DFT results

PBE+D3(BJ) run on Sn4S5Se3 (Cm), Cm site ordering, fraction of unlike pairs = 33% finished: volume = 23.7 Å³ per atom
PET-OMat-S (machine-learned potential) run on gallium phosphate (I-4) finished: volume = 15.6 Å³ per atom [lab value: GaPO4 (P3121): volume = 12.74 Å³/atom (293 K, diffraction)]
LDA run on Ti4CN3 (Cmmm) finished: volume = 9.3 Å³ per atom
PBE run on IrNi3Ge2Si2 (I4mm), -3% strain applied along the [110] axis finished: volume = 13.1 Å³ per atom
PBEsol run on half-Heusler MgCuBi (F-43m), +0.75% biaxial strain in the (110) plane finished: volume = 21.4 Å³ per atom
SevenNet-0 (machine-learned potential) run on Ti3SrBa2O9 (Pmm2) finished: volume = 13.2 Å³ per atom
PBE+U run on Pt16Fe7Gd6 (Fm-3m) finished: volume = 17.5 Å³ per atom
PET-OMAD-S (machine-learned potential) run on Al2PAs (P3m1) finished: volume = 21.6 Å³ per atom